crystal, space group, expt., method, calculated band-gap energy [eV]
Bi3Br2KO4, Amm2, -, DFT-r2SCAN, 2.8
AgRbS4Y2, Cmcm, -, DFT-HSE06, 2.3
AmCeO6Ra2, Fm-3m, -, DFT-HSE06, 2.6
Cs2F6RbY, Fm-3m, -, DFT-HSE06, 8.4
K2C3O3N3H, Cmcm, optical gap 4.94 eV (UV absorption cut-off edge), DFT-HSE06, 5.9
MoO2(NO3)2 (molybdenyl nitrate), P21/c, -, DFT-HSE06, 4.3
CaZn2P2, P-3m1, -, GW (G0W0@r²SCAN), 1.8
BiCmO3, C2/m, -, DFT-HSE06, 2.9
SrAl2Cm2O7, I4/mmm, -, DFT-HSE06, 4.7
YScAs2, R-3m, -, DFT-HSE06, 0.0
Cs2F7Mg2Tl, I4/mmm, -, DFT-HSE06, 6.0
monoclinic scandium oxyfluoride, P21/c, -, GW (G0W0@r²SCAN), 7.5
CdSe (cadmium selenide), R3m, "CdSe (phase not stated): band gap 1.8 eV (300 K, direct; wurtzite or zinc blende not distinguished)", DFT-HSE06, 1.6
CFN2Y, P21/m, -, DFT-HSE06, 4.6
CaSe3Y2, Immm, -, DFT-HSE06, 0.0
AgAuCr2Se4, P-6m2, -, DFT-HSE06, 1.2